First-principles data

We ran AM05 on the (11-20) surface of NiPt [P-6m2] (6.7 Å film) (remark: doubtful: it includes the strain energy of another functional's geometry) and found that its γ$_{surf}$ is 2.55 J/m2.
When B2 ZnLa is calculated with PET-MAD-S 1.6 (machine-learned potential), the B$_0$ is 43 GPa.
When B substituting for C (next to 3 Si and 1 Sn) in GeSiCSn [Pm] (8.33% B) is calculated with DFT (PBE), the density of states within about 0.4 eV of the Fermi energy is 0.085 states/eV per atom.
We ran DFT (PBEsol) on an oxygen substitutional on nitrogen (O$_\text{N}$) (site 2 of 2) in ZrHf$_5$N$_6$ [C2/m] (O doping level: 16.7%) and found that its density of states within about 0.4 eV of the Fermi energy is 0.326 states/eV per atom.
We ran DFT (PBE) on PtW(110) surface [P4/mmm] (11.6 Å thin film) and found that its density of states within about 0.2 eV of the Fermi energy is 0.899 states/eV per atom.
When the (11-20) surface of Rb2PdC2 [P-3m1] (8.0 Å film) is calculated with HSE06@PBE, the computed minimum vertical band gap is 1.936 eV. Experimentally, bulk Rb2PdC2 (P-3m1) has a smallest direct gap of 2.77 eV (powder, diffuse reflectance).
We ran WC on Pb$_3$C$_2$Ge [P3m1] and found that its density of states within about 0.2 eV of the Fermi energy is 0.235 states/eV per atom.
We ran DFT (PBE) on a neutral P-on-Al antisite in zinc-blende AlP [F-43m] (54-atom cell) and found that its average outward displacement of the defect's nearest neighbors is 0.034 angstrom and its greatest distance moved by any host atom is 0.034 angstrom.